DFT results

Formula  Symmetry  Case  Theory  Remark  Result  experiment
WPd4  I4/mmm  -  HSE06  without LO-TO splitting  maximum zone-center phonon frequency (no LO-TO splitting) 208 cm-1  -
Mg6In2N  P4/mmm  -  LDA  -  computed band gap 0.00 eV  -
LiHfPtIn  F-43m  -  LDA  -  computed band gap 1.24 eV  -
HfZrS3Se  Pm  +2% uniaxial strain along [001]  r²SCAN+D3(BJ)  -  E_strain 3.749 meV per atom; σ (uniaxial, tension positive) 2.560 GPa  -
ThCr2Si2-type BaRh2As2  I4/mmm  -  r2SCAN  -  density 7.652 g/cm3; mean nearest-neighbour (NN) spacing 2.643 Å; cell parameter a 4.051 Å; c lattice constant 13.04 Å; avg. NN distance at the As site (4 neighbors) 2.446 Å  a = 4.056, c = 12.797 Å (tetragonal ThCr2Si2 type, 293 K, single crystal X-ray diffraction)
cubic barium zirconate  Pm-3m  -  SevenNet-0 (machine-learned potential)  -  maximum zone-centre vibrational frequency of the computational cell 778.5 cm-1  -
B2Al5As4Sb3  R3m  -  HSE06  -  volume per atom 22.6 A^3/atom  -
PdPtTe2  Pmmm  -  LDA  doubtful: it includes the strain energy of another functional's geometry  ΔEf -0.09 eV atom⁻¹  -